Calculated properties

| compound | space group | functional | remark | ΔE<sub>f</sub> [eV per atom] | experimental value |
|---|---|---|---|---|---|
| Mg<sub>4</sub>PbP<sub>2</sub>As<sub>2</sub> | P4/mmm | PBEsol | - | -0.21 | - |
| ordered Ta<sub>0.75</sub>Nb<sub>0.25</sub>Al<sub>3</sub> | Im-3m | SevenNet-0 (machine-learned potential) | - | -0.38 | - |
| Mo<sub>2</sub>MnS<sub>2</sub>Se<sub>4</sub> | P3m1 | r²SCAN+rVV10 | not the ground state; doubtful | -0.71 | - |
| Nb<sub>6</sub>AlAu | Pm-3 | PET-OMAD-S (machine-learned potential) | - | -0.18 | - |
| ZnPtSn | F-43m | SCAN+rVV10 | - | -0.57 | - |
| Fe5PdNi6 | Cmmm | LDA | doubtful: it includes the strain energy of another functional's geometry | -0.01 | - |
| zinc metasilicate | R3c | HSE06 | - | -2.18 | ZnSiO3 (phase not stated): formation enthalpy = -1260 kJ/mol, or -2.612 eV/atom (298 K) |
| CdHfF<sub>6</sub> | R-3 | MS-B86bl | - | -3.08 | - |
| CrCu<sub>2</sub> | Pnma | TM | not the ground state; doubtful: it includes the strain energy of another functional's geometry | 0.36 | - |
| NaCoC4O4 | I-4m2 | HSE06 | - | -0.71 | - |
| L10 NiFe | P4/mmm | r2SCAN | not the ground state | 0.08 | - |
| Cs<sub>2</sub>LuScTe<sub>4</sub> | R-3m | vdW-DF-cx | doubtful: it includes the strain energy of another functional's geometry | -1.42 | - |
| BaYSe<sub>2</sub>Cl | P4/mmm | PET-MAD-S 1.6+D3(BJ) (machine-learned potential) | - | -2.36 | - |
| lanthanum zirconate | P2<sub>1</sub> | r2SCAN | - | -3.77 | La2Zr2O7 (Fd-3m): formation enthalpy = -4102 kJ/mol, or -3.865 eV/atom (powder, 298 K, high-temperature oxide melt drop solution calorimetry) |
| CaTe | Pm-3m | HSE06 | - | -1.50 | CaTe (NaCl type, Fm-3m): formation enthalpy = -65 kcal/mol (298 K) |
| ordered Ge<sub>0.5</sub>SiSn<sub>0.5</sub>C | I-4m2 | PET-OMat-S (machine-learned potential) | - | 0.43 | - |
| SrCuMnGe<sub>2</sub> | C2 | HSE06 | not the ground state; doubtful: it includes the strain energy of another functional's geometry | -0.29 | - |
| D019 WCo<sub>3</sub> | P6<sub>3</sub>/mmc | HSE06 | doubtful | 0.32 | - |
| TaV3Pt4 | Pmm2 | PBEsol | - | -0.45 | - |
| Ag<sub>7</sub>Cu<sub>3</sub> | C2/m | r²SCAN+SOC | doubtful: it includes the strain energy of another functional's geometry | 0.06 | - |
| In<sub>5</sub>N<sub>2</sub>PAs<sub>2</sub> | Imm2 | AM05 | doubtful: it includes the strain energy of another functional's geometry | -0.04 | - |
| ordered Mg<sub>0.25</sub>Cd<sub>0.75</sub>S<sub>0.5</sub>Se<sub>0.5</sub> | R-3m | SevenNet-l3i5 (machine-learned potential) | - | -0.69 | - |
| TlCdCrF<sub>6</sub> | P312 | HSE06 | doubtful: it includes the strain energy of another functional's geometry | -2.56 | - |
| Ir<sub>5</sub>Co<sub>7</sub> | P3m1 | MACE-MPA-0 (machine-learned potential) | not the ground state | 0.04 | - |
| Ti2As | Pnma | LDA | doubtful: it includes the strain energy of another functional's geometry | -0.93 | - |
| RuAuF<sub>6</sub> | P-31c | SevenNet-0 (machine-learned potential) | - | -1.36 | - |
| V<sub>2</sub>SiP<sub>2</sub>S<sub>2</sub> | P-6m2 | PET-MAD-S 1.6 (machine-learned potential) | - | -0.40 | - |
| MnCo<sub>2</sub>Mg<sub>3</sub> | P4/mmm | r2SCAN | - | 0.22 | - |
| Ti<sub>2</sub>Nb<sub>3</sub>Cu<sub>5</sub> | P4/mmm | HSE06 | - | 0.11 | - |
| Ag<sub>2</sub>In<sub>4</sub>BiSbS<sub>4</sub> | C222 | r2SCAN | - | -0.36 | - |
| CrOs<sub>3</sub> | Pmmn | HSE06 | - | 0.32 | - |
| Sb<sub>3</sub>S<sub>4</sub> | C2/m | SCAN+rVV10 | - | -0.19 | - |